First-principles data

* Y3Ti5CdSi6 (space group P31m): DFT (r2SCAN) (remark: doubtful: it includes the strain energy of another functional's geometry) formation energy -0.5 eV per atom
* GeSiS3O (space group P1): MACE-MPA-0 (machine-learned potential) formation energy -0.9 eV per atom
* NbAsP (space group C2/m): DFT (PBE) volume 17 Å³ per atom
* InGa3O6 (space group R3): DFT-LDA (remark: doubtful: it includes the strain energy of another functional's geometry) formation energy -2.0 eV per atom
* WMoTe4 (space group C2/m), sheet, 2 layers: rev-vdW-DF2 CBM depth below vacuum 4.0 eV
* Cd3SSeTe (space group P3m1), Vac_Te[0] defect, 24-atom supercell, elemental reference states: DFT (PBE) (remark: doubtful: it includes the strain energy of another functional's geometry) E_form 1.4 eV
* MoSeTe (space group P63mc): PBE+D3(BJ) (remark: without LO-TO splitting) highest Γ-point phonon frequency 321 cm^-1
* CaAgAs (space group P-62m): RPBE volume 23 Å³ per atom; vs expt.: volume 21.32 Å³/atom (diffraction)
* tetragonal tungsten disilicide(001) slab, 3.9 Å slab: SevenNet-l3i5 (machine-learned potential) γ_surf 1.2 J/m^2
* Cd2PI (space group R3m): PBE+D3(BJ) a-axis lattice constant 4.369 Å, unit-cell edge length c 22.59 Å
* CoAl (space group R-3m), neutral Al vacancy, 32-atom cell, Co-rich: SevenNet-l3i5 (machine-learned potential) E_form 1.7 eV
* MnSb (manganese antimonide), (10-10)-oriented slab, thickness ~10 Å, As replacing the outermost Sb atoms: DFT (PBEsol) net magnetic moment μ 1.5 μ_B/atom